According to GGA-PBE, AgCo2Ni in P4mm has an average volume per atom of 12.6 Å^3/atom.
At the r²SCAN level, InGa2AlSb4 in R3m (-3% uniaxial strain along [0001]) shows a theoretical E_gap of 0.23 eV.
At the PET-MAD-S 1.6 (machine-learned potential) level, Ta2WMo2 in C2/m (+1.5% biaxial strain in the (001) plane) shows an average volume per atom of 16.9 Å^3/atom.
Experiment gives Gd5Ge2Sb2 (Cmce) a = 15.172, b = 7.982, c = 7.98 Å (on the paper's own axes). According to PBE+U, Gd5Ge2Sb2 in Cmce has a lattice parameter a of 15.42 Å, a lattice constant b of 7.978 Å and a lattice constant c of 7.973 Å.
At the r²SCAN level, Cd4Fe6O13 in Fmm2 shows a magnetic moment of 0.00 μB/atom.
At the r²SCAN+rVV10 level, WPtS2Se2 in C2/m (at 3 GPa) shows a maximum distance from Pt to its first-shell neighbors of 2.539 Å and a volume strain εV of -6.425 %.
In experiments on MgZnO2 (alloy, P63mc), the band gap is 4.5 eV (film). According to GW (G0W0 from PBE), MgZnO2 in P3m1 (+1% biaxial strain in the (0001) plane) has a theoretical smallest valence-to-conduction band gap at the same k-point of 3.076 eV.
In the lab, V2N (P-31m) shows a formation enthalpy of -264.5 kJ/mol (298 K). According to GGA-PBE, divanadium nitride (V2N) in I41/amd (remark: doubtful: it includes the strain energy of another functional's geometry) has a ΔHf of -0.83 eV atom⁻¹.